First-principles data

- V<sub>2</sub>MoO<sub>8</sub> (#12): DFT (PBEsol) cell volume per atom 12.4 Å3/atom [experiment: V2MoO8 (Cmm2): volume = 13.18 Å³/atom (diffraction)]
- Cs<sub>2</sub>MnF<sub>4</sub> (#139): r2SCAN meta-GGA cell volume per atom 19.7 Å3/atom
- MgAl<sub>2</sub>O<sub>4</sub> spinel, -1.5% [111] uniaxial strain: DFT (PBEsol) spectral reflectance at 589 nm 7.915 %, refractive index at 589 nm 1.783, extinction coefficient k at 589 nm 0.000, refractive index at 193 nm 2.035, extinction coefficient k at 193 nm 0.203 [experiment: unstrained MgAl2O4 (spinel, Fd-3m): refractive index = 1.715 (typical value, natural gem)]
- Pb<sub>4</sub>Ge<sub>3</sub>Sn (#35), (100) biaxial strain, ε<sub>∥</sub> = +3%, ε<sub>⊥</sub> = 0: optB86b-vdW calculated band-gap energy 0.00 eV
- IrAsTe (#31): optB88-vdW E<sub>form</sub> -0.23 eV/atom
- Mg<sub>2</sub>PtPd<sub>3</sub> (#65), biaxially strained by +0.75% in the (001) plane: r2SCAN meta-GGA longest Pd bond length in the first coordination shell 2.906 Å, ε<sub>⊥</sub> (normal to the (001) plane) -1.161 %
- Eu<sub>2</sub>H<sub>3</sub>Cl (#164), biaxially strained by +1.6% in the (0001) plane: DFT (PBEsol) cell volume per atom 15.0 Å3/atom
- Ca6Bi2O (Fm-3m): r2SCAN meta-GGA DOS within ~0.2 eV of E<sub>F</sub> 0.762 states/eV per atom